## Pb2CaI6 [P-31m]
HSE06 hybrid DFT results
computed band gap: 3.41 eV

## In2Pd3Mg [P6/mmm]
GGA-PBEsol results
computed band gap: 0.00 eV

## half-Heusler SnAuLu
BEEF-vdW results
computed band gap: 0.00 eV

## Hg5Ca7O6Br12 [Pm]
DD-r2SCANH with spin-orbit coupling results
computed band gap: 4.83 eV

## Ca5(AsO4)3F [P-1]
HSE06 hybrid DFT results
computed band gap: 6.23 eV

## In3AsSe2S [Pmn21]
HSE06+D3 results
computed band gap: 1.69 eV

## double perovskite AgCs2SbCl6 [Fm-3m]
HSE06 hybrid DFT results
computed band gap: 2.29 eV

## Ga2O3 [P-3m1]
HSE06 hybrid DFT results
computed band gap: 4.50 eV
measured: Ga2O3 (C2/m): band gap = 4.9 eV (direct)

## wurtzite MgTe
HSE06 hybrid DFT results
computed band gap: 3.37 eV
measured: band gap = 3.49 eV (β, wurtzite, direct)

## SnPd2Yb [Fm-3m]
r2SCAN meta-GGA results
computed band gap: 0.00 eV
measured: band gap = 0 eV (a metal, no gap)

## Bi13O20 [R3]
HSE06 hybrid DFT results
computed band gap: 2.38 eV

## NaPb2Br5 [C2/c]
DD-r2SCANH with spin-orbit coupling results
computed band gap: 3.87 eV

## PtBaAs [P63/mmc]
r2SCAN+rVV10 results
computed band gap: 0.00 eV

## Ba2Pd [P-3m1]
r2SCAN meta-GGA results
computed band gap: 0.00 eV

## ZrP2O6F2 [P-3m1]
HSE06 hybrid DFT results
computed band gap: 6.00 eV

## gamma-SnF2
HSE06 hybrid DFT results
computed band gap: 4.17 eV

## WMoSeS3 [P3m1]
HSE06 hybrid DFT results
computed band gap: 1.72 eV

## NbBaSbO6 [Pc]
DD-r2SCANH with spin-orbit coupling results
computed band gap: 4.36 eV

## Zn2NH2Br3 [Pc]
DD-r2SCANH with spin-orbit coupling results
computed band gap: 5.84 eV

## Cs3Au3Sb2 [R-3m]
r2SCAN meta-GGA results
computed band gap: 1.53 eV

## MgRb2GeBr6 [P21]
r2SCAN+rVV10 results
computed band gap: 2.70 eV

## β-BiI [C2/m]
HSE06 hybrid DFT results
computed band gap: 1.12 eV
measured: band gap = 0.14 eV (ARPES on cleaved)

## AsO2 [C2/c]
r2SCAN meta-GGA results
computed band gap: 2.61 eV

## K2Ge2Si2O7 [P-3m1]
r2SCAN meta-GGA results
computed band gap: 3.90 eV